tetragonal WIrCu (P4/nmm) | rSCAN (remark: doubtful: it includes the strain energy of another functional's geometry) | E<sub>form</sub> -0.02 eV/atom
Nb<sub>2</sub>GaC MAX phase (P6<sub>3</sub>/mmc), (0001) biaxial strain, ε = +1.5% | HSE (remark: without LO-TO splitting) | top zone-centre optical mode 650 cm⁻¹
monoclinic SrSb<sub>2</sub>O<sub>4</sub> (C2/m) | rVV10 | E<sub>form</sub> -2.01 eV/atom
rhombohedral LiClF<sub>2</sub> (R-3m) | TASK (remark: doubtful) | directionally averaged hole effective mass (harmonic mean) 1.496 mₑ
cubic Ir<sub>7</sub>In (Fm-3m) | HSEsol | electronic density of states near the Fermi level (within about 0.2 eV) 0.703 states/eV per atom
rhombohedral Na<sub>2</sub>SnGeCl<sub>6</sub> (R3), at the lattice parameters of Na<sub>2</sub>SnGeBr<sub>6</sub> | PET-MAD-S 1.6 (machine-learned potential) (remark: doubtful: a control may not isolate what it is meant to, or may not be quite as described; without LO-TO splitting) | top zone-centre optical mode 309 cm⁻¹
cubic LaScAl<sub>2</sub> (Fm-3m) | GGA-PBEsol | electron-phonon resistivity at 300 K 27.5 uOhm cm
cubic LiCu<sub>3</sub>TiS<sub>4</sub> (P-43m) | HSE | theoretical density 3.687 g/cm^3 | nearest-neighbor distance averaged over all atoms 2.322 Å | unit cell dimension a 5.521 Å | average of the 5 shortest interatomic distances from the S site 2.368 Å [lab value: a = 5.506 Å (single crystal, 293 K, single-crystal X-ray diffraction)]
cubic Tl<sub>2</sub>SiF<sub>6</sub> | GGA-PBEsol (remark: without LO-TO splitting) | top zone-centre optical mode 704 cm⁻¹ [lab value: highest zone-centre phonon = 690 cm⁻¹ (powder, ATR infrared spectroscopy)]
tetragonal In<sub>5</sub>P<sub>2</sub>Sb<sub>3</sub> (I-4m2) | LDA | volume 30.0 A^3/atom
Ca2Rh3Cu (R-3m) | r²SCAN | lowest q = 0 optical phonon frequency ν<sub>opt</sub> (minus sign if imaginary) 99.71 cm⁻¹
tetragonal Ti<sub>2</sub>AuZn (I4/mmm) | GGA-PBEsol | mean ρ<sub>0</sub> × λ over crystal directions 6.826 10⁻¹⁶ Ω m² | basal-plane ρλ 5.536 10⁻¹⁶ Ω m² | c-axis resistivity scaling figure of merit (ρ<sub>0λ</sub>) 12.79 10⁻¹⁶ Ω m² | ν<sub>H</sub> 0.370 | longitudinal wave speed c<sub>L</sub> in a polycrystal 4.513 km/s | transverse elastic wave velocity in the polycrystal 2.049 km/s
fluorite-type LaH2 (Fm-3m) | PET-OMat-S (machine-learned potential) | E<sub>form</sub> -0.66 eV/atom [lab value: formation enthalpy = -208 kJ/mol (roughly)]
BiGaWO6 (P312) | RS-DDH | theoretical energy band gap 2.84 eV
CdZn3SSe3 (P3m1) | PET-MAD-S 1.6 (machine-learned potential) | E<sub>form</sub> -0.84 eV/atom
Au8Sn (I4/mmm) | GGA-PBEsol | lowest q = 0 optical phonon frequency ν<sub>opt</sub> (minus sign if imaginary) 46.68 cm⁻¹